DFT results

WC predicts that LiBa2RuO6 [Fm-3m] has an atomic volume of 12.9 Å^3/atom. r2SCAN predicts that monoclinic Pb4SSe2SnTe2 [C2/m, No. 12] has an atomic volume of 30.7 Å^3/atom. MS2 gives tetragonal AsCaNSr2 [P4/mmm, No. 123] an atomic volume of 24.7 Å^3/atom. LDA predicts that cubic GaRu3 [Pm-3m, No. 221] has an atomic volume of 13.3 Å^3/atom. LDA predicts that rhombohedral BiHgP [R3m, No. 160] has an atomic volume of 25.1 Å^3/atom. LDA gives tetragonal Al2FeIr2MnTa2 [P-4m2, No. 115] an atomic volume of 13.6 Å^3/atom. LAK gives Au2GaAsSe4 [I-4] an atomic volume of 27.5 Å^3/atom. PET-OMat-S (machine-learned potential) gives MgMnCu4Zn2 [P4/mmm] (-1.5% biaxial strain in the (100) plane) an atomic volume of 13.2 Å^3/atom. HSE06 gives cubic CrGa12 [Im-3, No. 204] an atomic volume of 16.4 Å^3/atom. r2SCAN predicts that Rh4CuZnGa2 [I4mm] has an atomic volume of 13.3 Å^3/atom. SOGGA gives cubic BaF6Nb [Fm-3m, No. 225] an atomic volume of 23.3 Å^3/atom. PBEsol gives hexagonal Al2CuPtTi2 [P-6m2, No. 187] (-2.4% strain applied along the [1-100] axis) an atomic volume of 14.6 Å^3/atom. PBEsol predicts that Ru4NiCu3Al8 [Amm2] (-0.5% biaxial strain in the (010) plane) has an atomic volume of 12.9 Å^3/atom. r2SCAN predicts that rhombohedral CGe3Si6 [R3m, No. 160] (ε_biax = +2% in the (0001) plane) has an atomic volume of 19.5 Å^3/atom. MACE-MPA-0 (machine-learned potential) predicts that cubic CaCrO6SnSr [F-43m, No. 216] has an atomic volume of 12.5 Å^3/atom. r2SCAN+D3(BJ) predicts that triclinic C6H4F8N2O6 [P-1, No. 2] has an atomic volume of 10.5 Å^3/atom. As measured, it has a volume of 11.69 Å³/atom (293 K, diffraction). r2SCAN+D3(BJ) predicts that triclinic HfNb2Se2Te6Ti [P1, No. 1] has an atomic volume of 26.6 Å^3/atom. SevenNet-0 (machine-learned potential) predicts that tetragonal HfMgP2Ti2 [I4mm, No. 107] has an atomic volume of 16.0 Å^3/atom. r2SCAN gives orthorhombic PdSi2 [Pnnm, No. 58] an atomic volume of 15.9 Å^3/atom. r2SCAN predicts that SrY4Ag5 [P4/mmm] has an atomic volume of 24.8 Å^3/atom. PBEsol predicts that cubic Cl6InW [F-43m, No. 216] has an atomic volume of 27.6 Å^3/atom. HSE06 gives tetragonal BaBiCa [P4/nmm, No. 129] an atomic volume of 39.7 Å^3/atom. LDA predicts that BaSrCl4 [P4/mmm] (+0.8% biaxial strain in the (110) plane) has an atomic volume of 28.1 Å^3/atom. EAM (force field) predicts that cubic tungsten [Pm-3n, No. 223] (-1% strain applied along the [111] axis) has an atomic volume of 15.2 Å^3/atom. When unstrained W (Pm-3n) is measured, the volume is 16.42 Å³/atom (diffraction).